crystal  space group  system  method  remark  result  lab value
AuCoSi$_2$(010) surface  Pmn2$_1$  11.0 Å thick  DFT (PBE)  -  specific surface energy 1.17 J/m2  -
SSeW  Cm  two-dimensional crystal, 1-layer  r2SCAN+D3(BJ)  -  calculated minimum direct band gap 1.830 eV  SSeW (alloy, P63/mmc): optical gap = 1.77 eV (1 layer, micro-photoluminescence peak)
AlGaInO$_6$Sc  R3  -  DFT (PBEsol)  -  calculated density 5.609 g/cc; average nearest-neighbor distance ⟨d$_{NN}$⟩ 1.948 angstrom; a 5.167 angstrom; unit cell dimension c 13.54 angstrom; average bond length from In to its 6 closest atoms 2.183 angstrom; average bond length from Sc to its 6 closest atoms 2.125 angstrom  -
InSb  Pmmn  (010) surface, 17.5 Å film  PW91  -  average DOS within approximately ±0.2 eV of the Fermi level 0.470 states/eV per atom  -
Nb3Cl8  P-3m1  neutral Cl vacancy (site 4 of 4), 44-atom cell, Cl-rich  DFT-LDA  doubtful: it includes the strain energy of another functional's geometry  defect formation energy 4.32 eV  -
tetrataenite (FeNi)  -  (110) facet, 7.0 Å thick  r2SCAN meta-GGA  -  average DOS within approximately ±0.2 eV of the Fermi level 0.911 states/eV per atom; DOS spin polarization near E$_F$ -69.41 %; highest spin moment of any atom 3.112 Bohr magnetons  -
Al$_5$As$_3$InP$_2$Sb  P1  -  PET-MAD-S 1.6 (machine-learned potential)  -  bulk modulus B$_0$ 66 GPa  -
Si$_4$TaTi(001) surface  P2/c  6.2 Å thick  DFT (PBEsol)  -  electron work function 4.29 eV  -
Ge$_4$H  -  two-dimensional crystal, Br substituted for the outermost H atoms  SCAN  -  ionisation energy 5.65 eV  -
MgCd3Zn2O6  P3m1  neutral O vacancy (site 4 of 6), 36-atom cell  HSEsol  -  calculated width of the largest electronic gap close to E$_F$ 0.596 eV; calculated energy of the lowest unoccupied state relative to the highest occupied state 0.596 eV  -
dhcp Co(0001) surface  -  18.2 Å thick  DFT-LDA  doubtful: it includes the strain energy of another functional's geometry  specific surface energy 2.99 J/m2  Co (phase not stated): mean surface energy = 1.95 J/m² (at melting point)
LuNaSSe  I4$_1$md  -  r2SCAN meta-GGA  -  formation energy per atom -1.97 eV per atom  -
Co$_5$FeGa$_2$Ti$_4$  Amm2  -  DFT (PBEsol)  doubtful: it includes the strain energy of another functional's geometry  ΔH$_{mix}$ relative to Ti$_2$Fe$_3$Ga (P63/mmc) and Ti$_2$Co$_3$Ga (P63/mmc) 9.145 meV atom⁻¹  -
AsF$_6$K  R$\bar{3}$  -  PET-MAD-S 1.6+D3(BJ) (machine-learned potential)  -  formation energy per atom -2.69 eV per atom  -
PdPtSbSn(11$\bar{2}$0) surface  P3m1  6.2 Å thick  DFT (PBEsol)  -  specific surface energy 1.07 J/m2  -
HfLi$_2$O$_3$(010) surface  C2/c  13.4 Å thick  HSE06@PBE  -  E$_{vac}$ − E$_{CBM}$ 1.86 eV  -
LuNiP  F-43m  neutral Lu vacancy, 24-atom cell, from the pure elements  AM05  doubtful: it includes the strain energy of another functional's geometry  defect formation energy 1.55 eV  -
Ni$_3$Pd$_2$(001) surface  C2/m  16.4 Å thick  DFT (PBEsol)  -  calculated energy gap 0.00 eV  -
Mg2SnSiO6  R3  -  DFT (PBEsol)  -  average electron effective mass 0.38 m₀  -
beta1-NiZn  P4/mmm  (110) surface, 3.8 Å film  DFT (PBEsol)  -  calculated energy gap 0.00 eV  -
I$_8$MgPb$_3$  P2/m  -  PET-MAD-S 1.6+D3(BJ) (machine-learned potential)  -  volume 40.5 Å³ per atom  -
Si3CGe2  P3m1  (11-20) surface, 7.3 Å film  DFT (PBEsol)  -  average nearest-neighbor distance ⟨d$_{NN}$⟩ 2.143 angstrom; film thickness measured between the outermost atomic centers 6.844 angstrom; minimum distance between any two atoms 1.823 angstrom  -
AsNi$_2$SbZn$_2$  P4mm  substitutional gallium impurity at the arsenic site, 1/4 substitution  DFT-LDA  doubtful: it includes the strain energy of another functional's geometry  energy of substitution -0.36 eV  -
C$_2$SiZr(11$\bar{2}$0) surface  P3m1  8.2 Å thick  DFT (PBEsol)  -  average nearest-neighbor distance ⟨d$_{NN}$⟩ 1.955 angstrom; film thickness measured between the outermost atomic centers 6.724 angstrom; minimum distance between any two atoms 1.764 angstrom  -